{"compound": "trigonal Se", "space_group": "P3121", "measured": "highest zone-centre phonon = 237 cm⁻¹ (trigonal selenium, single crystal, A1, Raman)", "method": "PET-OMat-S+D3(BJ) (machine-learned potential)", "remark": "doubtful: it relaxed to a cell whose proportions differ from the given one's by over 8%; without LO-TO splitting", "highest zone-center phonon frequency [cm⁻¹]": 207}
{"compound": "Ra2ZnSO6", "space_group": "Fm-3m", "method": "PET-MAD-S 1.6 (machine-learned potential)", "remark": "without LO-TO splitting", "highest zone-center phonon frequency [cm⁻¹]": 587}
{"compound": "SnPbAuCl7", "space_group": "P1", "method": "PBEsol", "remark": "without LO-TO splitting", "highest zone-center phonon frequency [cm⁻¹]": 345}
{"compound": "CaAl2Se4", "space_group": "I422", "method": "PET-OMat-S+D3(BJ) (machine-learned potential)", "remark": "without LO-TO splitting", "highest zone-center phonon frequency [cm⁻¹]": 418}
{"compound": "BaPbF6", "space_group": "R-3m", "method": "r2SCAN", "remark": "without LO-TO splitting", "highest zone-center phonon frequency [cm⁻¹]": 531}
{"compound": "Ca2Hg2SiGe", "space_group": "P-6m2", "method": "HSE12+SOC", "remark": "without LO-TO splitting", "highest zone-center phonon frequency [cm⁻¹]": 278}
{"compound": "VIr3", "space_group": "Pm-3m", "method": "MACE-MPA-0 (machine-learned potential)", "remark": "without LO-TO splitting", "highest zone-center phonon frequency [cm⁻¹]": 184}
{"compound": "CuZn2Ga", "space_group": "Pmm2", "method": "PBEsol", "remark": "without LO-TO splitting", "highest zone-center phonon frequency [cm⁻¹]": 230}
{"compound": "In3Ga5Se5S3", "space_group": "P3m1", "system": "(0001) in-plane biaxial strain of -0.75%", "method": "r2SCAN+D3(BJ)", "remark": "without LO-TO splitting", "highest zone-center phonon frequency [cm⁻¹]": 325}
{"compound": "W4Nb3", "space_group": "R3m", "method": "MACE-MPA-0 (machine-learned potential)", "remark": "without LO-TO splitting", "highest zone-center phonon frequency [cm⁻¹]": 247}
{"compound": "Mg2YAg", "space_group": "F-43m", "method": "optPBE-vdW", "remark": "without LO-TO splitting", "highest zone-center phonon frequency [cm⁻¹]": 238}
{"compound": "Ti3W2V", "space_group": "P4/mmm", "method": "r2SCAN", "remark": "not the ground state; doubtful; without LO-TO splitting", "highest zone-center phonon frequency [cm⁻¹]": 253}
{"compound": "Y2SbTe", "space_group": "P4/mmm", "system": "in the unit cell of In2SbTe", "method": "PBEsol", "remark": "without LO-TO splitting", "highest zone-center phonon frequency [cm⁻¹]": 188}
{"compound": "Ta2Si3C5", "space_group": "P3m1", "system": "-1.5% [0001] uniaxial strain", "method": "SevenNet-l3i5 (machine-learned potential)", "remark": "without LO-TO splitting", "highest zone-center phonon frequency [cm⁻¹]": 863}
{"compound": "AlGeTe3", "space_group": "P-31m", "method": "optPBE-vdW", "remark": "without LO-TO splitting", "highest zone-center phonon frequency [cm⁻¹]": 275}
{"compound": "Y2HfIn3", "space_group": "P4/mmm", "method": "PET-OMAD-S (machine-learned potential)", "remark": "without LO-TO splitting", "highest zone-center phonon frequency [cm⁻¹]": 165}
{"compound": "chalcopyrite CdGeP2", "space_group": "I-42d", "system": "-1% biaxial strain in the (001) plane", "method": "r2SCAN", "remark": "without LO-TO splitting", "highest zone-center phonon frequency [cm⁻¹]": 386}
{"compound": "Zn2ZrO4", "space_group": "Imma", "method": "PBEsol", "remark": "without LO-TO splitting", "highest zone-center phonon frequency [cm⁻¹]": 655}
{"compound": "InGaBP3", "space_group": "P63mc", "system": "(0001) in-plane biaxial strain of -2%", "method": "PET-OMAD-S (machine-learned potential)", "remark": "without LO-TO splitting", "highest zone-center phonon frequency [cm⁻¹]": 687}
{"compound": "Pd4AuSn", "space_group": "C2/m", "system": "+1.5% [001] uniaxial strain, lateral dimensions fixed", "method": "r2SCAN", "remark": "without LO-TO splitting", "highest zone-center phonon frequency [cm⁻¹]": 190}
{"compound": "InAlPSb", "space_group": "Pmm2", "system": "in the unit cell of InAlAsSb", "method": "HSE06", "remark": "without LO-TO splitting", "highest zone-center phonon frequency [cm⁻¹]": 369}
{"compound": "double perovskite Ba2MgTeO6", "measured": "highest zone-centre phonon = 724 cm⁻¹ (powder, Raman)", "method": "LDA", "remark": "without LO-TO splitting", "highest zone-center phonon frequency [cm⁻¹]": 728}
{"compound": "beta-cristobalite SiO2", "space_group": "I-42d", "system": "(110) in-plane biaxial strain of +1.5%", "measured": "unstrained SiO2 (P42/mnm): highest zone-centre phonon = 966.2 cm⁻¹ (Raman)", "method": "Tersoff (force field)", "remark": "without LO-TO splitting", "highest zone-center phonon frequency [cm⁻¹]": 1220}
{"compound": "Cs2Al2As2S", "space_group": "C2/m", "system": "at a pressure of 8 GPa", "method": "PBEsol", "remark": "without LO-TO splitting", "highest zone-center phonon frequency [cm⁻¹]": 500}
{"compound": "YCo4Ga", "space_group": "F-43m", "system": "-3% [001] uniaxial strain, lateral dimensions fixed", "method": "HSE06", "remark": "without LO-TO splitting", "highest zone-center phonon frequency [cm⁻¹]": 320}
{"compound": "SrNbNO2", "space_group": "I4cm", "method": "SevenNet-l3i5+D3(BJ) (machine-learned potential)", "remark": "without LO-TO splitting", "highest zone-center phonon frequency [cm⁻¹]": 890}
{"compound": "NaLa2TlTe4", "space_group": "P2/m", "method": "MACE-MPA-0 (machine-learned potential)", "remark": "without LO-TO splitting", "highest zone-center phonon frequency [cm⁻¹]": 140}
{"compound": "Y2Ga2AlSb5", "space_group": "R3m", "method": "PBEsol", "remark": "without LO-TO splitting", "highest zone-center phonon frequency [cm⁻¹]": 305}
{"compound": "Ca2RhAuN", "space_group": "P4/mmm", "method": "SG4", "remark": "without LO-TO splitting", "highest zone-center phonon frequency [cm⁻¹]": 830}
{"compound": "Ba2N2F", "space_group": "C2/c", "system": "+2% biaxial strain in the (001) plane", "method": "r2SCAN", "remark": "without LO-TO splitting", "highest zone-center phonon frequency [cm⁻¹]": 1302}
{"compound": "ZrTi2Se6", "space_group": "R-3", "system": "(0001) in-plane biaxial strain of +3%", "method": "r2SCAN+D3(BJ)", "remark": "without LO-TO splitting", "highest zone-center phonon frequency [cm⁻¹]": 264}
{"compound": "YTeBr", "space_group": "Pmmn", "system": "(001) in-plane biaxial strain of +2%", "method": "rVV10", "remark": "without LO-TO splitting", "highest zone-center phonon frequency [cm⁻¹]": 183}